Calculated properties

Al$_5$B$_2$P$_2$As$_5$ [R3m, rhombohedral], (0001) plane strained biaxially by +2%
functional: vdW-DF-C09
calculated minimum direct band gap: 0.406 eV

NdSF [P4/nmm]
functional: GGA-PBEsol
cell volume per atom: 17.2 Å^3/atom
experiment: volume = 17.76 Å³/atom (diffraction)